Calculated properties

Calculations on C15 ZrV2 [Fd-3m] with PET-MAD-S 1.6 (machine-learned potential) yield a bulk modulus of 107 GPa. Experimentally, it has a bulk modulus of 135.1 GPa (resonant ultrasound spectroscopy).